First-principles data

PBE0 run on CrVO4-type AlPO4 finished: theoretical smallest direct band-gap energy E_g,dir = 8.15 eV, density = 3.48 g cm⁻³, ΔE vs. competing phases = 96 meV per atom; vs measured: AlPO4 (berlinite, P3121): density 2.57 g/cm³
r2SCAN+U run on Cs2NiCrCl6 (C2/m) finished: theoretical smallest direct band-gap energy E_g,dir = 1.25 eV
HSE06 run on KDyS2 (R-3m) (remark: 4f levels left out) finished: theoretical smallest direct band-gap energy E_g,dir = 3.88 eV
HSE06 run on CsLaCdTe3 (Cmcm) finished: theoretical smallest direct band-gap energy E_g,dir = 2.46 eV
r2SCAN+U run on K8Ni2Mo3O16 (P1) finished: theoretical smallest direct band-gap energy E_g,dir = 2.04 eV
HSE06 run on KYF4 (P4/mmm) finished: theoretical smallest direct band-gap energy E_g,dir = 9.30 eV
HSE06 run on antifluorite Li2Te finished: theoretical smallest direct band-gap energy E_g,dir = 4.04 eV
HSE06 run on KAgHgI4 (I-4) finished: theoretical smallest direct band-gap energy E_g,dir = 2.71 eV
HSE06 run on HP-clinoenstatite MgSiO3 finished: theoretical smallest direct band-gap energy E_g,dir = 6.78 eV; vs measured: MgSiO3 (enstatite, Pbca): band gap 8.8 eV (300 K, normal-incidence specular reflectance)
r2SCAN run on Na4CuAgAs2 (C2/m) finished: theoretical smallest direct band-gap energy E_g,dir = 1.02 eV
HSE06 run on KCoO2 (P4/nmm) finished: theoretical smallest direct band-gap energy E_g,dir = 3.24 eV, density = 3.75 g cm⁻³; vs measured: density 3.65 g/cm³ (tetragonal, powder, directly measured, not X-ray density)
HSE06 run on SiO2 (I4/m) finished: theoretical smallest direct band-gap energy E_g,dir = 8.51 eV; vs measured: SiO2 (P42/mnm): optical gap 8.75 eV (single crystal, 290 K, optical absorption threshold)
HSE06 run on NiMo2O6 (Pbcn) finished: theoretical smallest direct band-gap energy E_g,dir = 1.40 eV, density = 5.92 g cm⁻³
r2SCAN run on TiFe4Si3 (P4/mmm) finished: theoretical smallest direct band-gap energy E_g,dir = 0.19 eV
HSE06 run on LiAl(SO4)2 (P1) finished: theoretical smallest direct band-gap energy E_g,dir = 8.42 eV
HSE06 run on NpFe4P12 (Im-3) finished: theoretical smallest direct band-gap energy E_g,dir = 0.78 eV
HSE06 run on PbSn5O6 (P4mm) finished: theoretical smallest direct band-gap energy E_g,dir = 2.12 eV, density = 6.60 g cm⁻³, ΔE vs. competing phases = 82 meV per atom
HSE06 run on BSCl (Amm2) finished: theoretical smallest direct band-gap energy E_g,dir = 3.32 eV
r2SCAN run on TlSe-type TlS finished: theoretical smallest direct band-gap energy E_g,dir = 1.31 eV; vs measured: TlS (α-NaFeO2 type, R-3m): optical gap 1.0 eV (normal conditions, approximate, optical absorption)
HSEsol run on Rb2CuRhCl6 (Cc), spin-restricted finished: theoretical smallest direct band-gap energy E_g,dir = 2.32 eV, density = 3.79 g cm⁻³
r2SCAN+rVV10 run on Mn2CrI4Br3 (R-3m) finished: theoretical smallest direct band-gap energy E_g,dir = 0.31 eV
HSE06 run on Ba2Mg(BO3)2 (R-3m) finished: theoretical smallest direct band-gap energy E_g,dir = 6.61 eV
HSE06 run on PbSnSe2 (R3m) finished: theoretical smallest direct band-gap energy E_g,dir = 0.40 eV
r2SCAN run on GdTi3Te6 (R-3) finished: theoretical smallest direct band-gap energy E_g,dir = 0.11 eV
HSE06 run on TlInF4 (Pmma) finished: theoretical smallest direct band-gap energy E_g,dir = 5.05 eV, density = 6.37 g cm⁻³, ΔE vs. competing phases = 39 meV per atom
HSE06 run on Mg3As2Cl12 (P3) finished: theoretical smallest direct band-gap energy E_g,dir = 5.10 eV
HSE06 run on HfN2 (P63/mmc) finished: theoretical smallest direct band-gap energy E_g,dir = 2.25 eV
HSE06 run on Mg2ZrC2 (P-3m1) finished: theoretical smallest direct band-gap energy E_g,dir = 1.38 eV
r2SCAN run on LiCu2VO4 (Pc) finished: theoretical smallest direct band-gap energy E_g,dir = 1.43 eV
HSE06 run on half-Heusler TiPdSn finished: theoretical smallest direct band-gap energy E_g,dir = 1.68 eV, density = 7.80 g cm⁻³
r2SCAN run on Na10Mn13P12 (P-4m2) finished: theoretical smallest direct band-gap energy E_g,dir = 0.76 eV
r2SCAN+U run on Mn2TeO6 (P312) finished: theoretical smallest direct band-gap energy E_g,dir = 1.58 eV